GaAl5N6(10-10) surface (space group No. 157), slab thickness = 4.7 Å
functional: HSE06@PBE
calculated band gap: 3.17 eV

Ga2AlBP4 (space group No. 6)
functional: r2SCAN
calculated band gap: 1.02 eV

MgTe (space group No. 186)
functional: PBE
calculated band gap: 2.34 eV
observed: MgTe (F-43m): band gap 3.5 eV (quoted in the Experimental column of Table 1)

SnGe2Se3(010) surface (space group No. 8), slab thickness = 8.0 Å
functional: HSEsol
calculated band gap: 1.27 eV

Ti2PtNiSi2(010) surface (space group No. 11), slab thickness = 3.7 Å
functional: PBE
calculated band gap: 0.00 eV

Sn2Ge2H, free-standing 2D crystal, outermost H replaced by Br
functional: PBEsol
calculated band gap: 0.00 eV

AuO2 (space group No. 141)
functional: r2SCAN
calculated band gap: 0.00 eV

Y2CO (space group No. 166)
functional: PBE
calculated band gap: 0.00 eV

BeAlB, (110) film, about 9 Å thick, with Mg for the outermost Al
functional: PBEsol
calculated band gap: 0.00 eV

InAl2P2As(100) surface (space group No. 44), slab thickness = 8.0 Å
functional: HSE06
calculated band gap: 2.02 eV

Al4PAs2Sb, (11-20) slab, film thickness ~8 Å, plane indexed on the ordered lattice, Bi replacing the outermost Sb atoms
functional: PBE
calculated band gap: 0.92 eV

rutile TiO2(101) surface, slab thickness = 10.0 Å
functional: HSE06
calculated band gap: 3.63 eV
observed: bulk TiO2 (rutile, P42/mnm): band gap 3.0 eV

HfTaZr2Ti4Si8 (space group Cm)
functional: WC
calculated band gap: 0.00 eV

Sb2SeTe2 (space group No. 6), free-standing 2D crystal, 1-layer-thick film
functional: LDA
calculated band gap: 0.67 eV
observed: bulk Sb2SeTe2 (alloy, R-3m): band gap 0.42 eV (98 K, FTIR)

cubic BaCl2 (space group No. 225)
functional: PBE
calculated band gap: 5.49 eV

LaAu(110) surface (space group No. 221), slab thickness = 10.5 Å
functional: PBEsol
calculated band gap: 0.00 eV

tetragonal AgInSe2(110) surface, slab thickness = 6.4 Å
functional: r2SCAN
calculated band gap: 1.74 eV
observed: bulk AgInSe2 (chalcopyrite, I-42d): band gap 1.24 eV (300 K)

SiO2(010) surface (space group No. 9), slab thickness = 4.4 Å
functional: PBE+D3
calculated band gap: 5.60 eV
observed: bulk SiO2 (α-quartz, P3121): band gap 8.9 eV

alpha-MgSO4
functional: HSE06@PBE
calculated band gap: 7.84 eV

Pt3Te5Se (space group No. 146)
functional: PBE+D3(BJ)
calculated band gap: 0.00 eV

K2Sn2AsSb(11-20) surface (space group No. 156), slab thickness = 6.5 Å
functional: PBE0@PBE
calculated band gap: 1.41 eV

TiVSi4 (space group P2/c)
functional: LDA
calculated band gap: 0.00 eV

Al4C2SO (space group No. 6)
functional: PBE+D2
remark: doubtful: the gap is so narrow that the bands may be crossed or inverted
calculated band gap: 0.11 eV

CuBiS2 (space group Pnma), (100) surface, 15.4 Å film
functional: PBEsol
calculated band gap: 0.28 eV
observed: bulk CuBiS2 (Pnma): band gap 1.65 eV (approximate value)

Si3Ge2Sn (space group No. 44)
functional: HSE06@PBE
calculated band gap: 0.86 eV

In2TeSe (space group R3m), sheet, 1 layer
functional: PBE0@PBE
calculated band gap: 2.49 eV

HfPtS4 (space group P2/m), sheet, 2 layers
functional: PBE0@PBE
calculated band gap: 2.25 eV

diaspore (HAlO2)
functional: AM05
calculated band gap: 5.94 eV

AlInO3 (space group No. 161)
functional: LDA
calculated band gap: 2.14 eV

Ga3Sc2AlP6 (space group No. 157)
functional: HSEsol
calculated band gap: 2.19 eV

vacancy-ordered double perovskite Cs2SnCl6(111) surface (space group No. 225), slab thickness = 11.9 Å
functional: HSE06@PBE
calculated band gap: 4.18 eV
observed: bulk Cs2SnCl6 (cubic vacancy-ordered double perovskite, Fm-3m): optical gap 3.97 eV (powder, UV-visible reflectance/absorption)

BaGa2Au3 (space group P-3m1)
functional: r2SCAN+D3(BJ)
calculated band gap: 0.00 eV